Calculated properties

Er<sub>3</sub>Ni<sub>3</sub>Sb<sub>4</sub> (I-43d, No. 220); PBE; a 9.435 Å
ScGaAl<sub>2</sub>N<sub>4</sub> (P-42m, No. 111), -0.8% (001) biaxial strain; PBEsol; a 4.475 Å; lattice parameter c 4.608 Å; ρ 4.043 g cm⁻³; average nearest-neighbor distance ⟨d<sub>NN</sub>⟩ 1.933 Å; minimum first-shell coordination distance d<sub>min</sub> of N 1.908 Å; distance from nitrogen to the furthest atom in its first coordination sphere 2.048 Å
Sr<sub>2</sub>HfTiO<sub>6</sub> (P4/mmm, No. 123), external pressure of 12 GPa; r²SCAN; a 3.950 Å; lattice parameter c 7.839 Å; ρ 6.758 g cm⁻³; average nearest-neighbor distance ⟨d<sub>NN</sub>⟩ 2.099 Å; minimum first-shell coordination distance d<sub>min</sub> of Hf 1.975 Å; distance from hafnium to the furthest atom in its first coordination sphere 2.032 Å
HfZrN<sub>2</sub> (P-6m2, No. 187), +1.6% (0001) biaxial strain; PBE; a 3.222 Å; lattice parameter c 5.434 Å; ρ 10.12 g cm⁻³; average nearest-neighbor distance ⟨d<sub>NN</sub>⟩ 2.297 Å; minimum first-shell coordination distance d<sub>min</sub> of Hf 2.291 Å; distance from hafnium to the furthest atom in its first coordination sphere 2.291 Å
SnGe<sub>2</sub>N<sub>4</sub> (Pm, No. 6); PBE; a 8.270 Å; lattice constant b 3.225 Å; lattice parameter c 8.329 Å; ρ 5.426 g cm⁻³; average nearest-neighbor distance ⟨d<sub>NN</sub>⟩ 1.894 Å; lattice parameter β (conventional cell) 118.2 °
YAlO3 (R32), -1.2% uniaxial strain along [1-100]; PBEsol; a 5.293 Å; lattice parameter c 13.83 Å; ρ 4.828 g cm⁻³; average nearest-neighbor distance ⟨d<sub>NN</sub>⟩ 1.997 Å; minimum first-shell coordination distance d<sub>min</sub> of Al 1.948 Å; distance from aluminum to the furthest atom in its first coordination sphere 1.999 Å [experiment: unstrained YAlO3 (perovskite, Pnma): density 5.37 g/cm³ (single crystal)]
BiSb<sub>3</sub>Se<sub>3</sub>Te<sub>3</sub> (R3m, No. 160), -1.6% strain applied along the [100] axis; PBE+D3(BJ); a 4.132 Å; lattice parameter c 58.47 Å; ρ 6.807 g cm⁻³; average nearest-neighbor distance ⟨d<sub>NN</sub>⟩ 2.934 Å; minimum first-shell coordination distance d<sub>min</sub> of Se 2.800 Å; distance from selenium to the furthest atom in its first coordination sphere 3.071 Å
Fe<sub>3</sub>Ni<sub>5</sub>Zn<sub>2</sub> (P4/mmm, No. 123); PBE; a 2.582 Å; lattice parameter c 17.47 Å; ρ 8.435 g cm⁻³; average nearest-neighbor distance ⟨d<sub>NN</sub>⟩ 2.516 Å; minimum first-shell coordination distance d<sub>min</sub> of Zn 2.551 Å; distance from zinc to the furthest atom in its first coordination sphere 2.582 Å
Pb<sub>3</sub>P<sub>2</sub>As<sub>4</sub>Cl<sub>4</sub> (P3m1, No. 156), external pressure of 2 GPa; rev-vdW-DF2; a 6.284 Å; lattice parameter c 9.387 Å; ρ 5.820 g cm⁻³; average nearest-neighbor distance ⟨d<sub>NN</sub>⟩ 2.407 Å; minimum first-shell coordination distance d<sub>min</sub> of Cl 2.137 Å; distance from chlorine to the furthest atom in its first coordination sphere 2.598 Å
alpha-quartz SiO<sub>2</sub>, external pressure of 20 GPa; PBE; a 4.463 Å; lattice parameter c 5.177 Å; ρ 3.352 g cm⁻³; average nearest-neighbor distance ⟨d<sub>NN</sub>⟩ 1.606 Å; minimum first-shell coordination distance d<sub>min</sub> of O 1.606 Å; distance from oxygen to the furthest atom in its first coordination sphere 1.620 Å [experiment: SiO2 (quartz, P3221) at ambient pressure: a = 4.91, c = 5.41 Å (powder, natural mineral in iron ore, XRD Rietveld refinement); SiO2 (β-quartz (low-temperature form, trigonal), P3121) at ambient pressure: density 2.65 g/cm³ (293 K)]
HgZnS<sub>2</sub> (Cm, No. 8), +0.75% (010) biaxial strain; r²SCAN; a 14.89 Å; lattice constant b 3.936 Å; lattice parameter c 9.694 Å; ρ 6.007 g cm⁻³; average nearest-neighbor distance ⟨d<sub>NN</sub>⟩ 2.419 Å; minimum first-shell coordination distance d<sub>min</sub> of S 2.353 Å
ReMoN<sub>2</sub>O<sub>2</sub> (Pc, No. 7); PBE; a 5.014 Å; lattice constant b 4.791 Å; lattice parameter c 5.230 Å; ρ 9.325 g cm⁻³; average nearest-neighbor distance ⟨d<sub>NN</sub>⟩ 2.017 Å; lattice parameter β (conventional cell) 104.1 °
In<sub>2</sub>AsSb (R-3m, No. 166); PBE; a 4.123 Å; lattice parameter c 21.51 Å; ρ 6.707 g cm⁻³; average nearest-neighbor distance ⟨d<sub>NN</sub>⟩ 2.927 Å
MoW<sub>3</sub>Te<sub>8</sub> (Imm2, No. 44), -1.5% strain applied along the [001] axis; rev-vdW-DF2; a 3.547 Å; lattice constant b 28.27 Å; lattice parameter c 6.032 Å; ρ 9.159 g cm⁻³; average nearest-neighbor distance ⟨d<sub>NN</sub>⟩ 2.725 Å; minimum first-shell coordination distance d<sub>min</sub> of Te 2.722 Å
NiFe (P4/nmm, No. 129), +2% (110) biaxial strain; PBE; a 2.483 Å; lattice parameter c 7.418 Å; ρ 8.328 g cm⁻³; average nearest-neighbor distance ⟨d<sub>NN</sub>⟩ 2.483 Å; minimum first-shell coordination distance d<sub>min</sub> of Fe 2.483 Å; distance from iron to the furthest atom in its first coordination sphere 2.653 Å [experiment: unstrained NiFe (tetrataenite, P4/mmm): density 8.275 g/cm³ (calculated from cell)]
CaPtO3 (Cmcm), at 4 GPa; PBE; a 3.157 Å; lattice constant b 9.870 Å; lattice parameter c 7.367 Å; ρ 8.194 g cm⁻³; average nearest-neighbor distance ⟨d<sub>NN</sub>⟩ 2.087 Å; mean bond length between the Ca site and its 2 nearest neighbours 2.275 Å [experiment: CaPtO3 (Cmcm): a = 3.126, b = 9.92, c = 7.351 Å (on the paper's own axes)]
VSn<sub>3</sub>S<sub>7</sub>Se (P3m1, No. 156), +1% (0001) biaxial strain; rev-vdW-DF2; a 3.658 Å; lattice parameter c 23.16 Å; ρ 4.395 g cm⁻³; average nearest-neighbor distance ⟨d<sub>NN</sub>⟩ 2.561 Å; minimum first-shell coordination distance d<sub>min</sub> of Sn 2.586 Å; distance from tin to the furthest atom in its first coordination sphere 2.688 Å
orthorhombic HoCoO<sub>3</sub>; PBE+U; a 5.465 Å; lattice constant b 7.385 Å; lattice parameter c 5.142 Å [experiment: a = 5.416, b = 7.375, c = 5.144 Å (diffraction, on the paper's own axes)]
TaVSe5 (Pm); PBE (remark: doubtful); a 7.365 Å
AlCu (P4/mmm, No. 123), -2% (110) biaxial strain; PBE; a 2.849 Å; lattice parameter c 3.222 Å; ρ 5.750 g cm⁻³; average nearest-neighbor distance ⟨d<sub>NN</sub>⟩ 2.555 Å; minimum first-shell coordination distance d<sub>min</sub> of Cu 2.555 Å; distance from copper to the furthest atom in its first coordination sphere 2.849 Å [experiment: unstrained AlCu (η, C2/m): density 5.31 g/cm³]
Si<sub>2</sub>GeO<sub>6</sub> (C222, No. 21), +2.4% strain applied along the [100] axis; PBEsol; a 5.266 Å; lattice constant b 9.014 Å; lattice parameter c 5.594 Å; ρ 2.811 g cm⁻³; average nearest-neighbor distance ⟨d<sub>NN</sub>⟩ 1.634 Å; minimum first-shell coordination distance d<sub>min</sub> of Si 1.622 Å
ScTaInC (P63mc); PBEsol; a 3.206 Å; lattice parameter c 14.61 Å; ρ 9.007 g cm⁻³; average nearest-neighbor distance ⟨d<sub>NN</sub>⟩ 2.403 Å; minimum first-shell coordination distance d<sub>min</sub> of C 2.163 Å; distance from carbon to the furthest atom in its first coordination sphere 2.251 Å
Au<sub>6</sub>GaAlH<sub>12</sub> (R-3m, No. 166), external pressure of 2 GPa; rev-vdW-DF2; a 6.516 Å; lattice parameter c 20.50 Å; ρ 8.530 g cm⁻³; average nearest-neighbor distance ⟨d<sub>NN</sub>⟩ 1.854 Å; minimum first-shell coordination distance d<sub>min</sub> of Ga 2.358 Å; distance from gallium to the furthest atom in its first coordination sphere 2.522 Å
Sn3Ge2C (P3m1), -1.2% biaxial strain in the (0001) plane; rev-vdW-DF2; a 3.494 Å; lattice parameter c 13.00 Å; ρ 6.201 g cm⁻³; average nearest-neighbor distance ⟨d<sub>NN</sub>⟩ 2.372 Å; minimum first-shell coordination distance d<sub>min</sub> of Ge 1.924 Å; distance from germanium to the furthest atom in its first coordination sphere 2.785 Å
NbMoCo4 (F-43m); PBEsol; a 6.581 Å; ρ 9.894 g cm⁻³; average nearest-neighbor distance ⟨d<sub>NN</sub>⟩ 2.458 Å
TiGeSi (Fdd2, No. 43), +0.5% strain applied along the [010] axis; PBEsol; a 4.870 Å; lattice constant b 8.659 Å; lattice parameter c 8.354 Å; ρ 5.603 g cm⁻³; average nearest-neighbor distance ⟨d<sub>NN</sub>⟩ 2.576 Å; minimum first-shell coordination distance d<sub>min</sub> of Si 2.575 Å
GeSb2SeTe3 (Cm); rev-vdW-DF2; a 27.28 Å; lattice constant b 4.216 Å; lattice parameter c 7.296 Å; ρ 6.177 g cm⁻³; average nearest-neighbor distance ⟨d<sub>NN</sub>⟩ 2.904 Å; lattice parameter β (conventional cell) 94.62 °
WSTe (P-6m2), +2% uniaxial strain along [1-100]; PBE+D3(BJ); a 3.353 Å; lattice parameter c 12.91 Å; ρ 9.194 g cm⁻³; average nearest-neighbor distance ⟨d<sub>NN</sub>⟩ 2.568 Å; minimum first-shell coordination distance d<sub>min</sub> of Te 2.696 Å; distance from tellurium to the furthest atom in its first coordination sphere 2.708 Å
Na<sub>4</sub>CuPdF<sub>8</sub> (P-1, No. 2), +2.4% (001) biaxial strain; r²SCAN; a 3.368 Å; lattice constant b 5.880 Å; lattice parameter c 9.087 Å; ρ 3.832 g cm⁻³; average nearest-neighbor distance ⟨d<sub>NN</sub>⟩ 2.045 Å; minimum first-shell coordination distance d<sub>min</sub> of F 1.888 Å
SnGeSi (P3m1, No. 156), -3% strain applied along the [11-20] axis; r²SCAN; a 4.169 Å; lattice parameter c 10.29 Å; ρ 4.802 g cm⁻³; average nearest-neighbor distance ⟨d<sub>NN</sub>⟩ 2.500 Å; minimum first-shell coordination distance d<sub>min</sub> of Ge 2.407 Å; distance from germanium to the furthest atom in its first coordination sphere 2.633 Å
TaNb<sub>4</sub>N<sub>5</sub> (Cm, No. 8), -1% strain applied along the [001] axis; r²SCAN; a 7.713 Å; lattice constant b 2.956 Å; lattice parameter c 9.937 Å; ρ 9.582 g cm⁻³; average nearest-neighbor distance ⟨d<sub>NN</sub>⟩ 2.208 Å; minimum first-shell coordination distance d<sub>min</sub> of N 2.196 Å
Bi<sub>3</sub>SbTe<sub>6</sub> (R3m, No. 160), -1% (0001) biaxial strain; r2SCAN+D3(BJ); a 4.322 Å; lattice parameter c 63.20 Å; ρ 7.380 g cm⁻³; average nearest-neighbor distance ⟨d<sub>NN</sub>⟩ 3.070 Å; minimum first-shell coordination distance d<sub>min</sub> of Te 3.003 Å; distance from tellurium to the furthest atom in its first coordination sphere 3.243 Å